PBEsol gives AgKTe in P$\bar{6}$m2 an atomic volume of 31.5 Å^3/atom.
HISS gives Sr2Ca2SiGeO8 in C2 a G$_{VRH}$ of 41.47 GPa, a modulus of elasticity (Hill average) of 109.1 GPa, a Γ-point frequency of the computational cell's topmost phonon branch of 926.5 cm-1, a mixing enthalpy with respect to F222 Sr$_{4}$SiGeO$_{8}$ and F222 Ca$_{4}$SiGeO$_{8}$ of -0.352 meV/atom, a ν$_{H}$ of 0.315 and a polycrystalline longitudinal sound velocity of 6.183 km/s.
rVV10 predicts that VTeCl in C2/m has a bulk modulus B of 36 GPa.
SevenNet-0 (machine-learned potential) gives Al$_{4}$Ru$_{2}$Ti$_{5}$Sc in I4mm a formation energy per atom of -0.56 eV/atom.
r2SCAN+SOC gives IrRuHfY in I4/mmm a computed energy band gap of 0.00 eV.
As measured, Ga (Cmcm) at ambient pressure has a volume of 18.68 Å³/atom (257 K, diffraction). PBEsol predicts that Ga in Cmcm (at 3 GPa) has an atomic volume of 17.3 Å^3/atom.
WC predicts that CaCs$_{2}$Cl$_{2}$I$_{2}$ in I4/mmm has a computed lowest direct band-gap energy E$_{dir}$ of 4.273 eV.
LDA predicts that YLiS$_{2}$ in R$\bar{3}$m has an atomic volume of 19.0 Å^3/atom.
TM gives FeSr$_{2}$O$_{2}$F$_{2}$ in I4/mmm (-3.6% uniaxial deformation along [110]) a DOS within ~0.2 eV of E$_{F}$ of 0.283 states/eV per atom, a spin polarisation in the vicinity of the Fermi level of -76.16 % and a maximum spin magnetic moment on a single atom of 3.037 μ_B.
HSE06 gives GaAlSb2 in Pmm2 a computed energy band gap of 1.27 eV.
HSE06 predicts that Zn$_{4}$Pd$_{3}$NiAs$_{4}$ in P$\bar{4}$3m has a bulk modulus B of 114 GPa.
DSH predicts that TiZr$_{2}$HfO$_{8}$ in Pm (under biaxial strain of +3% in the (001) plane) has a computed lowest direct band-gap energy E$_{dir}$ of 7.332 eV.
r2SCAN gives Ca$_{2}$SrP$_{2}$ in P$\bar{3}$m1 a harmonic average of the effective mass of holes over crystal directions of 0.781 m_0, a G$_{VRH}$ of 25.17 GPa, a modulus of elasticity (Hill average) of 63.41 GPa, a C$_{11}$ of 81.26 GPa and a C$_{12}$ of 35.52 GPa.
LAK gives Pd3Ir3GeSi2 in P-6 an atomic volume of 15.0 Å^3/atom.
PBEsol gives LuInSe2 in R3m a formation energy per atom of -1.21 eV/atom.
r2SCAN predicts that Co2FeSi in Fm-3m (+2.25% biaxial strain in the (001) plane, other dimensions held) has a lowest optical phonon frequency at Γ (imaginary shown as negative) of 238.6 cm-1.
N12 gives YZrZnCd in I4/mmm an atomic volume of 21.7 Å^3/atom.
evGW@r2SCAN gives Al$_{2}$GaInN$_{4}$ in C2/m (at 2.5 GPa) a computed energy band gap of 3.74 eV.
GAM predicts that ScCuBe$_{2}$Te$_{4}$ in I$\bar{4}$2m has an ε$_{∞}$ (isotropic average) of 9.152 and a mean long-wavelength refractive index of 3.025.
PBEsol gives SnSrC in P4/nmm a computed energy band gap of 0.00 eV.
HSE12s gives Ir3SnPb2 in R32 an atomic volume of 20.0 Å^3/atom.
SevenNet-0+D3(BJ) (machine-learned potential) predicts that Th3Te3H3IBr2 in Cm has a formation energy per atom of -1.33 eV/atom.
HSE06 gives CoW$_{2}$ in I4/mcm an atomic volume of 13.8 Å^3/atom.
LDA gives Sn$_{8}$GeSi in I$\bar{4}$ a formation energy per atom of 0.04 eV/atom.
In the lab, PdS (P42/m) shows a volume of 17.07 Å³/atom (diffraction). TM gives PdS in P42/mmc an atomic volume of 18.5 Å^3/atom.
LDA gives CaSr$_{2}$O$_{3}$ in P$\bar{3}$m1 a computed energy band gap of 3.20 eV.
CHGNet 0.3.0+D3(BJ) (machine-learned potential) gives chalcopyrite GaCuSe$_{2}$ in I$\bar{4}$2d (+1.6% uniaxial deformation along [100]) a strain energy of 0.051 meV/atom and a uniaxial stress σ (positive in tension) of 0.222 GPa.
PBE0 predicts that GaZn2SbSO5 in P1 has a computed energy band gap of 2.53 eV.
HSE06 gives Ag$_{7}$Ir in Fm$\bar{3}$m (under biaxial strain of -1.5% in the (001) plane) an atomic volume of 16.9 Å^3/atom.
MACE-MPA-0 (machine-learned potential) predicts that GaZnCoAg in F$\bar{4}$3m has a G$_{VRH}$ of 20.98 GPa, a modulus of elasticity (Hill average) of 59.35 GPa, a C$_{11}$ of 122.7 GPa, a C$_{12}$ of 111.6 GPa, a C$_{44}$ of 46.71 GPa and a ν$_{H}$ of 0.414.
PET-OMat-S (machine-learned potential) gives Sn$_{2}$Si$_{3}$Ge$_{3}$ in Cm a G$_{VRH}$ of 39.05 GPa, a modulus of elasticity (Hill average) of 95.77 GPa, a Γ-point frequency of the computational cell's topmost phonon branch of 443.6 cm-1, a mixing enthalpy with respect to Cm SnSi$_{3}$ and Cm SnGe$_{3}$ of 2.156 meV/atom, a ν$_{H}$ of 0.226 and a H$_{V}$ (empirical estimate) of 5.896 GPa.
HSE06 predicts that B$_{2}$AsSb in P$\bar{4}$m2 (-2.25% uniaxial deformation along [001]) has a computed energy band gap of 1.16 eV.